formula & symmetry & system & method & remark & result & expt. \\
\hline
ScHf & P-6m2 & (11-22) surface & PBEsol & - & surface energy 1.78 J/m2 & - \\
trirutile magnesium tantalate & - & - & G0W0 from r2SCAN (with r2SCAN's spin-orbit coupling added) & - & computed least direct gap by G0W0 with spin-orbit coupling 4.85 eV; computed excess of the least direct gap over the band gap by G0W0 with spin-orbit coupling 0.05 eV & - \\
ZrNbO4F & P222_1 & - & r2SCAN & - & formation energy -3.35 eV/atom & - \\
YBiO3 & R3c & - & r2SCAN+rVV10 & - & density 7.41 g/cm³; energy above competing phases 62 meV/atom; cohesive energy 5.68 eV/atom & - \\
Y2Ga3Si & Pmm2 & - & r2SCAN & 86% if the elements aren't told apart & share of the equilibrium shape on its main form of face 58 % & - \\
Ag2BeSnTe4 & I-42m & - & HSE06 with spin-orbit coupling where it matters, averaged at 300 K, over all directions & - & mean hole mass in HSE06 0.19 mₑ & - \\
tin selenohypodiphosphate & P2_1/c & - & HSE06 & - & complexity factor of the holes in HSE06 3.1; hole mass in HSE06, in the lightest direction 0.47 mₑ; hole mass in HSE06, in the heaviest direction 2.68 mₑ; least vertical distance from the holes' band to the next, near its edge, in HSE06 0.06 eV; assured complexity factor of the holes in HSE06 3.1; assured density-of-states mass of the holes in HSE06 1.57 mₑ & - \\
Sc4HfN4 & C2/m & - & r2SCAN & - & volume 12.8 Å³/atom & - \\
Sr4Zn3Ge & Pmm2 & - & r2SCAN & - & net magnetic moment 0.00 μB/atom & - \\
LaRh5P2 & Immm & (001) surface plane & r2SCAN & - & work function 3.07 eV & - \\
Ca2BiO2(AsO4) & Cmc2_1 & - & r2SCAN & - & net magnetic moment 0.00 μB/atom & - \\
Hf2AgN & P6_3/mmc & - & r2SCAN & - & net magnetic moment 0.00 μB/atom & - \\
Th3Pd2Cu & P2_1/m & - & r2SCAN & - & net magnetic moment 0.00 μB/atom & - \\
NaMgAs & P4/nmm & - & r2SCAN & - & formation energy -0.80 eV/atom & - \\
Mo2O4(PO4) & P2_12_12_1 & - & r2SCAN+U & - & formation energy -2.10 eV/atom & - \\
NaAgGa2Al8S16 & I-4m2 & - & HSE06 & - & computed band gap 3.18 eV & - \\
Y3SnSe2 & C2/c & - & r2SCAN+rVV10 & - & volume 25.9 Å³/atom & - \\
La2PbTe & P4/mmm & - & r2SCAN+rVV10 & - & bulk modulus 54 GPa & - \\
Li2MgGeTe4 & I-4 & (100) surface plane & r2SCAN & - & ionization energy 5.53 eV & - \\
CaMnGe2O6 & C2/c & - & r2SCAN+U+rVV10 & - & computed least direct gap 2.12 eV; computed band gap with spin-orbit coupling 1.85 eV & band gap = 3.44 eV (powder, diffuse reflectance) \\
monosodium phosphoramidate & P6_3 & - & HSE06 & - & computed band gap 7.06 eV & - \\
Ti4Mo2Si5 & Ibam & (121) surface plane & r2SCAN & - & work function 3.77 eV & - \\
Ti3GaC2 & P6_3/mmc & - & LDA & - & volume 11.9 Å³/atom & - \\
Ag5Au5Zn2 & C2/m & - & r2SCAN & - & formation energy -0.10 eV/atom & - \\